DFT results

compound  symmetry  case  method  result  measured
hexagonal SnKAs  P63mc  -  r²SCAN+rVV10  BTE-calculated LTC along the a axis at room temperature using r2SCAN 4.03 W m⁻¹ K⁻¹; b-axis κ_l at room temperature obtained by solving the BTE with the r²SCAN functional 4.03 W m⁻¹ K⁻¹; lattice contribution to the c-axis thermal conductivity at room temperature from Boltzmann transport theory at the r2SCAN level 2.19 W m⁻¹ K⁻¹; mean free path above which phonons carry half of the heat at room temperature (Boltzmann transport, r²SCAN) 28.1 nm; Tr(κ_L)/3 of the isotopically pure material at room temperature (BTE, r2SCAN functional) 3.47 W m⁻¹ K⁻¹; relative weight of four-phonon processes in the scattering of heat-conducting phonons at room temperature (r2SCAN Boltzmann transport) 12.0 %  -
orthorhombic Ba2SiO4  -  -  r2SCAN meta-GGA  calculated density 5.44 g cm⁻³; decomposition energy (negative if stable) -76 meV atom⁻¹; cohesive energy 6.14 eV per atom  density 5.48 g/cm³ (Eu2+-activated phosphor)
cubic LiSiB  F-43m  -  r2SCAN meta-GGA  cell volume per atom 10 A^3/atom  -
orthorhombic Al6CuRu5  Immm  -  anisotropic Eliashberg theory in r²SCAN  T_c (anisotropic Eliashberg, r2SCAN, any SOC correction included) 0.0 K  -
trigonal ZnPt2Ti3  P-3m1  -  r2SCAN meta-GGA  maximum local magnetic moment 1.12 Bohr magnetons; volume magnetization μ_0M 0.00 T; unsigned degree of spin polarisation at E_F 0.00 %; ferromagnetic stabilization energy relative to the lowest competing magnetic order -23 meV per magnetic atom  -
tetragonal BeCu2SiS4  I-4  -  Boltzmann equation in r²SCAN+rVV10  relative coherence contribution to the lattice thermal conductivity at room temperature (BTE, r2SCAN) 1.41 %; anisotropy factor κ_lat(max)/κ_lat(min) at room temperature from the BTE with the r2SCAN meta-GGA 1.01; minimum principal component of κ_ph(300 K) from the BTE at the r²SCAN level 8.45 W m⁻¹ K⁻¹; mean phonon Γ/ω (r2SCAN+vdW, 300 K) 1.7 %; average lattice thermal conductivity at room temperature from the Boltzmann transport equation with r2SCAN 8.48 W m⁻¹ K⁻¹  -
Zr3AlC  Cmcm  -  r2SCAN meta-GGA  total magnetic moment per atom 0.0 μB per atom  -
(1 0 0) orthorhombic PbCsPS4 surface  Pnma  -  r²SCAN+rVV10  VBM depth below vacuum 4.1 eV  -
tetragonal InBaAs  P4/nmm  -  r²SCAN+rVV10  total magnetic moment per atom 0.0 μB per atom  -
linnaeite (Co3S4)  -  -  r²SCAN+rVV10  calculated band gap 0.4 eV  -
BaSbTe3  P212121  -  r2SCAN meta-GGA  cell volume per atom 37 A^3/atom  volume 35.51 Å³/atom (diffraction)
trigonal ZrGe2O6  P-31m  -  r2SCAN meta-GGA  r2SCAN-BTE phonon thermal conductivity at 600 K, maximised over all directions 8.44 W m⁻¹ K⁻¹  -
monoclinic Cs3GeTe3  C2/c  -  an optimally tuned hybrid (PBE-based)  optimally tuned α_SR 34.0 %; Wannier spread Ω of the orbital used for tuning 5.06 Å²  -
Y2CoSi2  C2/m  wavelength: 1064, thickness: 10  DFT (PBEsol)  color coordinate b* 4; CIELAB chroma C*_ab 4; solar absorptance of a flat surface 50 %; luminous transmittance in daylight (10 nm film) 28 %; width of the photon-energy interval showing hyperbolic behaviour 0.00 eV; ΔR between polarizations at 1064 nm 9 points  -
MgNiGe  Pnma  -  r2SCAN meta-GGA  ρ(300 K) 18 uOhm cm  -
tetragonal BaO3  P-421m  carriers: electrons  PBEsol, with the gap widened to HSE06's  electronic dielectric constant with a scissor shift to the HSE06 band gap 3.3; static permittivity ε_s (HSE06-corrected band gap) 13.0  -
(2 0 -1) monoclinic In2CdCu2Se5 surface  Cm  -  r2SCAN meta-GGA  surface energy 0.5 J m⁻²  -
monoclinic InYS3  P21/m  -  HSE06 hybrid DFT  cell volume per atom 28 A^3/atom  -
tetragonal IrNaP  P4/nmm  -  r2SCAN meta-GGA  total magnetic moment per atom 0.0 μB per atom  -
hexagonal Ru6LiP4  P-6m2  -  r2SCAN meta-GGA  calculated density 8.29 g cm⁻³; decomposition energy (negative if stable) 22 meV atom⁻¹; cohesive energy 5.39 eV per atom; N(E_F) 0.44 per eV per atom  -
orthorhombic NiLaGe2  Cmcm  -  r2SCAN meta-GGA  cell volume per atom 19 A^3/atom  -
monoclinic Cd2HgSe3  Cc  temperature: 300, mass of: Hg, mass: 112.4  Boltzmann equation in r²SCAN+rVV10, with Hg's mass set to 112.4  average lattice thermal conductivity at room temperature (BTE, r2SCAN) with the atomic mass of one element changed 1.15 W m⁻¹ K⁻¹; largest eigenvalue of κ_lat (r2SCAN, phonon BTE, T = 300 K, one element's mass altered) 1.23 W m⁻¹ K⁻¹; lattice thermal conductivity along the least conductive direction at room temperature (BTE, r2SCAN, one element's atomic mass modified) 1.08 W m⁻¹ K⁻¹; ratio of maximum to minimum directional lattice thermal conductivity at room temperature from the Boltzmann transport equation with r2SCAN and an altered atomic mass for one element 1.14; direction-averaged κ_L at room temperature without isotope scattering (r2SCAN phonon BTE, modified atomic mass for one element) 1.15 W m⁻¹ K⁻¹; average phonon linewidth-to-frequency ratio at room temperature from the r2SCAN Boltzmann transport equation with the mass of one element modified 5.42 %  -
monoclinic Ga2InTe3  C2/m  -  r²SCAN+rVV10  calculated smallest direct gap 1.26 eV  -
orthorhombic CrB  -  -  r2SCAN meta-GGA  formation energy -0.4 eV per atom  formation enthalpy -75.31 kJ/mol (298 K)